First-principles data

As measured, unstrained RuO2 (P42/mnm) has a volume of 10.45 Å³/atom (diffraction). Within GFN1-xTB (tight binding), rutile ruthenium dioxide (-0.5% uniaxial deformation along [001]) is found to have a cell volume per atom of 10.5 Å^3/atom.
Within PBE, ScAlN2 [P3m1] is found to have a cell volume per atom of 12.6 Å^3/atom.
Within PBEsol, magnesium germanium nitride [R-3m] (-1.5% equibiaxial strain in (0001)) is found to have a cell volume per atom of 9.2 Å^3/atom.
1T-tin disulfide (-1% equibiaxial strain in (0001)) was studied in optB86b-vdW, where its cell volume per atom equals 22.7 Å^3/atom.
In the lab, LaAs (Fm-3m) shows a volume of 28.72 Å³/atom (diffraction). Within LDA, B1 lanthanum arsenide is found to have a cell volume per atom of 28.0 Å^3/atom.
In experiments on Ca (Fm-3m) at ambient pressure, the volume is 43.34 Å³/atom (diffraction). Within r²SCAN+D3(BJ), alpha-calcium (pressurized to 3 GPa) is found to have a cell volume per atom of 37.1 Å^3/atom.
When unstrained GaN (P63mc) is measured, the volume is 11.52 Å³/atom (diffraction). Within PBEsol, wurtzite gallium nitride (-3% equibiaxial strain in (0001)) is found to have a cell volume per atom of 10.9 Å^3/atom.
In experiments on BeSO4 (I-4), the volume is 11.59 Å³/atom (diffraction). α-beryllium sulfate was studied in PBEsol, where its cell volume per atom equals 11.8 Å^3/atom.
As measured, unstrained Ag (Fm-3m) has a volume of 17.05 Å³/atom (293 K, diffraction). silver [Fm-3m] (+1.5% equibiaxial strain in (001)) was studied in LDA, where its cell volume per atom equals 16.3 Å^3/atom.
In the lab, unstrained MgCO3 (R-3c) shows a volume of 9.32 Å³/atom (diffraction). Within PET-MAD-S 1.6+D3(BJ) (machine-learned potential), magnesite (magnesium carbonate) (-1% equibiaxial strain in (0001)) is found to have a cell volume per atom of 9.1 Å^3/atom.
Measurements on Ir (Fm-3m) find a volume of 14.15 Å³/atom (diffraction). Within vdW-DF2, fcc iridium is found to have a cell volume per atom of 15.8 Å^3/atom.
In the lab, NaNO2 (Imm2) shows a volume of 13.92 Å³/atom (diffraction). ferroelectric sodium nitrite was studied in r2SCAN, where its cell volume per atom equals 12.8 Å^3/atom.
Within PBE, Sn4Te3Se [Pm-3m] is found to have a cell volume per atom of 31.6 Å^3/atom.
AlBNAs [R3m] (-2% equibiaxial strain in (0001)) was studied in PET-OMat-S (machine-learned potential), where its cell volume per atom equals 12.3 Å^3/atom.
In experiments on unstrained BN (F-43m), the volume is 5.91 Å³/atom (diffraction). BN [F-43m] (-0.5% biaxial strain in the (111) plane) was studied in non-SCC DFTB (tight binding), where its cell volume per atom equals 6.3 Å^3/atom.
Experiment gives Si (Fd-3m) a volume of 20.02 Å³/atom (diffraction). Within LDA, silicon-II is found to have a cell volume per atom of 14.9 Å^3/atom.
BeZnS2 [P3m1] (-1.5% biaxial strain in the (0001) plane) was studied in PBEsol, where its cell volume per atom equals 16.3 Å^3/atom.
Measurements on Zr2N2S (P-3m1) find a volume of 14.43 Å³/atom (diffraction). Zr2N2S [P-3m1] was studied in PET-MAD-S 1.6 (machine-learned potential), where its cell volume per atom equals 14.6 Å^3/atom.
Within EAM (force field), B2 MoW [Pm-3m] is found to have a cell volume per atom of 15.9 Å^3/atom.
Within SCAN, TaNbIr6 [Fm-3m] is found to have a cell volume per atom of 14.3 Å^3/atom.
In the lab, ZrC (Fm-3m) shows a volume of 12.98 Å³/atom (298 K, diffraction). Within PET-OMAD-S (machine-learned potential), rock-salt ZrC [Fm-3m] is found to have a cell volume per atom of 12.7 Å^3/atom.
Within PBEsol+SOC, Ti3CN2 [P-3m1] is found to have a cell volume per atom of 9.5 Å^3/atom.
Measurements on CuAl (C2/m) find a volume of 14.03 Å³/atom (diffraction). CuAl [P-6m2] was studied in PBEsol, where its cell volume per atom equals 13.3 Å^3/atom.
Measurements on unstrained AuIn2 (Fm-3m) find a volume of 22.91 Å³/atom (diffraction). Within r2SCAN, AuIn2 [Fm-3m] (-3% equibiaxial strain in (001)) is found to have a cell volume per atom of 23.1 Å^3/atom.
CsCl-type ruthenium monosilicide [Pm-3m] was studied in PBEsol, where its cell volume per atom equals 12.3 Å^3/atom.
In experiments on BP (F-43m), the volume is 11.68 Å³/atom (diffraction). cubic boron phosphide was studied in PBEsol, where its cell volume per atom equals 11.6 Å^3/atom.
HfTa3C4 [Pm-3m] was studied in PET-OMAD-S (machine-learned potential), where its cell volume per atom equals 11.2 Å^3/atom.
MoRuN [P4/nmm] was studied in PBEsol, where its cell volume per atom equals 11.2 Å^3/atom.
HfZrC2 [R-3m] was studied in MACE-MPA-0 (machine-learned potential), where its cell volume per atom equals 12.9 Å^3/atom.
Within PBE, ZrVSi2 [P4/mmm] is found to have a cell volume per atom of 17.3 Å^3/atom.
In the lab, SiO2 (P42/mnm) shows a volume of 7.77 Å³/atom (diffraction). Within LDA, stishovite (silica) [P42/mnm] is found to have a cell volume per atom of 7.7 Å^3/atom.
As measured, BaS (Fm-3m) has a volume of 32.58 Å³/atom (diffraction). Within PBEsol, NaCl-type barium sulfide is found to have a cell volume per atom of 31.7 Å^3/atom.